DFT results

| Compound | Space group | System | Functional | Cell volume per atom [A^3/atom] | experiment |
|---|---|---|---|---|---|
| orthorhombic SrRuO3 | Imma, #74 | +1% biaxial strain in the (010) plane | GGA-PBEsol | 12.1 | unstrained SrRuO3 (Pnma): volume = 12.08 Å³/atom (diffraction) |
| hcp Cu | - | +1.5% biaxial strain in the (0001) plane | HSE | 12.2 | unstrained Cu (Fm-3m): volume = 11.83 Å³/atom (diffraction) |
| tetragonal Cs2TeCl4Br2 | I4/mmm, #139 | - | r²SCAN | 34.3 | - |
| trigonal In5Ga3Te4Se4 | P3m1, #156 | at 2 GPa | HSE06+D3 | 28.8 | - |
| tetragonal Ti4FeCu3 | P4/mmm, #123 | - | EAM (force field) | 14.5 | - |
| monoclinic ZrPt2Se6 | C2/m, #12 | - | r2SCAN+D3(BJ) | 23.3 | - |
| tetragonal Mn6ZnSnN2 | P4/mmm, #123 | +3% uniaxial strain along [100] | GGA-PBEsol | 10.9 | - |
| monoclinic C11H7N | P21, #4 | at 6 GPa | HSE06+D3 | 7.9 | C11H7N (P21) at ambient pressure: volume = 10.20 Å³/atom (100 K, diffraction) |
| beta-GeTe | - | at 4 GPa | GGA-PBEsol | 24.2 | GeTe (Fm-3m) at ambient pressure: volume = 27.27 Å³/atom (diffraction) |
| monoclinic Zr4Co3NiSi4 | Pm, #6 | - | r²SCAN | 14.7 | - |
| orthorhombic InGa3P2Sb2 | Cmm2, #35 | +1.5% uniaxial strain along [100] | r²SCAN | 25.9 | - |
| Sn4CdS4Te | I4/m | - | GGA-PBEsol | 24.6 | - |
| PdAg2Se | Cmcm | - | r²SCAN | 18.6 | - |
| ZnTiO3 | R-3 | R-3 order with 38% unlike pairs | HSE | 10.5 | - |
| orthorhombic Mn3NiAl4 | Fmmm, #69 | - | PET-OMat-S (machine-learned potential) | 12.7 | - |
| orthorhombic LaYAl2O6 | Imm2, #44 | at 12 GPa | GGA-PBEsol | 10.0 | - |
| monoclinic LaAlSe2 | Cm, #8 | - | MACE-MPA-0 (machine-learned potential) | 25.5 | - |
| KTaO3 | Pm-3m | +2% biaxial strain in the (110) plane | r²SCAN | 13.1 | unstrained KTaO3 (Pm-3m): volume = 12.69 Å³/atom (298 K, diffraction) |
| trigonal Cd5HgS5Te | P3m1, #156 | at 8 GPa | MS0 | 24.2 | - |
| YSc4AlN6 | P2/m | - | PET-MAD-S 1.6 (machine-learned potential) | 11.4 | - |
| tetragonal ScTiNi2 | P4/mmm, #123 | - | PET-OMat-S (machine-learned potential) | 14.8 | - |
| monoclinic Ti5Ir | C2/m, #12 | - | GGA-PBEsol | 15.7 | - |
| TiTa2NiSi4 | Pmm2 | at 3 GPa | HSE | 14.2 | - |
| orthorhombic SrZnGa2 | Cmcm, #63 | - | GGA-PBEsol | 20.7 | - |